{"compound": "HfCuSiP", "space_group": "P4/nmm, No. 129", "method": "DFT-PBEsol", "heat of formation [eV atom⁻¹]": -0.7}
{"compound": "CdHg2Zn3S6", "space_group": "P3m1, No. 156", "method": "DFT-PBEsol", "hole effective mass (harmonic mean over directions) [mₑ]": 0.204, "Voigt–Reuss–Hill shear modulus [GPa]": 22.54, "isotropic Young's modulus in the Voigt–Reuss–Hill (VRH) scheme [GPa]": 60.81, "elastic constant C11 [GPa]": 97.60, "elastic constant C12 [GPa]": 47.04}
{"compound": "Sr4GeSeI2", "space_group": "P2/m, No. 10", "system": "lattice parameters set to Sr4GeTeI2 values", "method": "PET-OMat-S (machine-learned potential)", "lowest optical phonon frequency at Γ (imaginary shown as negative) [cm^-1]": 30.04}
{"compound": "SrSiN2", "space_group": "I-42d, No. 122", "method": "DFT-PBEsol", "calculated E_g^dir [eV]": 3.428, "experimental value": "SrSiN2 (P21/c): optical gap 4.2 eV (roughly, at an unstated temperature)"}
{"compound": "GaAl3PAs3", "space_group": "Pmm2", "method": "DFT-PBEsol", "total (electronic + ionic) dielectric constant": 12}
{"compound": "N2SeS2O2", "space_group": "C2/c, No. 15", "method": "PET-OMat-S+D3(BJ) (machine-learned potential)", "remark": "without LO-TO splitting", "highest Γ-point phonon frequency [cm^-1]": 1124}
{"compound": "Na4AgCl5", "space_group": "R-3m, No. 166", "method": "optPBE-vdW", "calculated electronic band gap [eV]": 3.1}
{"compound": "TaZnGaSi", "space_group": "I-4m2, No. 119", "method": "DFT-HSE06", "remark": "without LO-TO splitting", "highest Γ-point phonon frequency [cm^-1]": 323}
{"compound": "Y3InS", "space_group": "Pm-3m, No. 221", "method": "DFT-PBEsol", "bulk elastic modulus [GPa]": 72}
{"compound": "Ta2Pd", "space_group": "P4/nmm", "system": "at 2 GPa", "method": "CHGNet 0.3.0 (machine-learned potential)", "volume [A^3/atom]": 17}
{"compound": "ZrNb2Mn", "space_group": "Immm, No. 71", "method": "DFT-HSE06", "lowest optical phonon frequency at Γ (imaginary shown as negative) [cm^-1]": 131.0}
{"compound": "CaZnPtGe2", "space_group": "I-4m2, No. 119", "method": "HSE12s+SOC", "electronic density of states near the Fermi level (within about 0.2 eV) [states/eV per atom]": 0.291}
{"compound": "SnSi4Ge5", "space_group": "R3m", "method": "AM05", "electronic density of states near the Fermi level (within about 0.2 eV) [states/eV per atom]": 0.066}
{"compound": "ordered Cd0.6Hg0.4Se", "space_group": "I-4m2, No. 119", "system": "uniaxially strained by -1% along [100]", "method": "DFT-r2SCAN", "volume [A^3/atom]": 29}
{"compound": "InNi2Ga", "space_group": "P4/mmm", "method": "DFT-HSE06", "elastic constant C13 [GPa]": 117.1, "elastic constant C33 [GPa]": 194.6, "elastic constant C44 [GPa]": 71.38, "Poisson's ratio (Voigt–Reuss–Hill average)": 0.333, "longitudinal sound velocity v_l (polycrystalline) [km/s]": 4.865, "shear sound speed (polycrystalline) [km/s]": 2.437}
{"compound": "ruthenium monosilicide (RuSi)", "space_group": "Pnma, No. 62", "system": "lattice parameters set to NiSi values", "method": "optB88-vdW", "calculated electronic band gap [eV]": 0.0, "experimental value": "unstrained RuSi (P213): band gap 0.31 eV (activated resistivity)"}